First-principles data

Calculations on diniobium pentoxide in I4/mmm, no. 139 with PBEsol yield a volume of 18.8 Å3/atom. In experiments on Nb2O5 (C2/c), the volume is 11.91 Å³/atom (diffraction).
With PET-OMAD-S (machine-learned potential), we obtain for In4GaAl2P7 in R3m, no. 160 (at 2 GPa) a volume of 22.6 Å3/atom.
Calculations on Hf2ZrSe6 in P-3m1, no. 164 with PBEsol (remark: doubtful) yield a density of states within about 0.2 eV of the Fermi energy of 0.317 states/eV per atom.
Calculations on W4Mo2Ir3Ag3 in Pm, no. 6 with r2SCAN yield a calculated energy gap of 0.00 eV.
Calculations on CoTi in Pm-3m, no. 221 with PBEsol yield a volume of 12.6 Å3/atom.
With r2SCAN, we obtain for ThTi2O6 in C2/m (+2% uniaxial strain along [001]) a distance from Th to its farthest first-shell neighbor of 2.376 Å and a strain averaged over the two transverse directions of -0.446 %.
Calculations on a sheet of LiBr with HSE06 yield a calculated smallest direct gap of 6.576 eV.
With SevenNet-0 (machine-learned potential), we obtain for Sr2CaO3 in P-3m1, no. 164 (+2.4% biaxial strain in the (0001) plane) a wavenumber of the lowest-lying optical phonon at the Brillouin zone centre (negative if imaginary) of 88.21 cm^-1.
With EAM (force field), we obtain for L11 NiCu in R-3m, no. 166 a volume of 11.4 Å3/atom.
Calculations on CsAuSe in Cmcm, no. 63 with r2SCAN yield a volume of 36.9 Å3/atom. Measurements on it find a volume of 35.34 Å³/atom (diffraction).
Calculations on Cd2SSe in P-6m2 (-1.2% biaxial strain in the (0001) plane) with HSE06 yield a calculated smallest direct gap of 0.667 eV.
With r2SCAN, we obtain for Si4GeSn3 in Cm a calculated energy gap of 0.00 eV.
Calculations on HfTi3Si4 in Pm with PBEsol yield a volume of 15.1 Å3/atom.
Calculations on Ga3AlP2As2 in Cm, no. 8 with PBE yield a calculated energy gap of 1.04 eV.
Calculations on MnGa in Pm-3m, no. 221 with r2SCAN yield a density of states within about 0.2 eV of the Fermi energy of 0.537 states/eV per atom, a ⟨vF⟩ of 4.923 10⁵ m/s, a spin polarisation in the vicinity of the Fermi level of -56.29 % and a highest spin moment of any atom of 3.515 μ_B.
With SevenNet-0 (machine-learned potential), we obtain for KLi2AuO2 in I4mm, no. 107 a formation energy per atom of -1.27 eV per atom.
Calculations on high cristobalite (silicon(IV) oxide) (-0.5% biaxial strain in the (111) plane) with WC yield a calculated smallest direct gap of 5.581 eV. Measurements on unstrained SiO2 (P42/mnm) find an optical gap of 8.75 eV (single crystal, 290 K, optical absorption threshold).
With PBEsol, we obtain for HfTiGe2 in Pmma a density of states within about 0.2 eV of the Fermi energy of 0.491 states/eV per atom.
Calculations on HgSiO3 in C2/m, no. 12 with PBEsol yield a formation energy per atom of -1.68 eV per atom.
With PET-OMat-S (machine-learned potential), we obtain for Ba2TiTaO6 in P4/mmm, no. 123 a volume of 13.7 Å3/atom.
With r2SCAN, we obtain for a sheet of W2SSe3 (remark: doubtful) an electron affinity of 3.43 eV.
With TPSS, we obtain for HfZrO4 in I41/a (+1% biaxial strain in the (001) plane) (remark: doubtful) a hole conductivity effective mass (directional harmonic mean) of 1.484 m_e.
Calculations on L12 LaSn3 in Pm-3m (+0.75% uniaxial strain along [001]) with LDA (remark: doubtful) yield a density of states within about 0.2 eV of the Fermi energy of 0.605 states/eV per atom.
With PBEsol, we obtain for AuAlTe2 in P-3m1 a volume of 23.8 Å3/atom.